First-principles data

TM predicts that V11Co [Immm] has a DOS within ~0.4 eV of E$_F$ of 1.290 states/eV per atom.
DFT-PBEsol predicts that double perovskite Ba2NiMoO6 [Fm-3m] has a highest spin moment of any atom of 1.594 Bohr magnetons and a median energy of optical excitations of 4.575 eV. Measurements on it find an ordered moment of 2.04 μB (for Ni, by neutron diffraction, on a powder).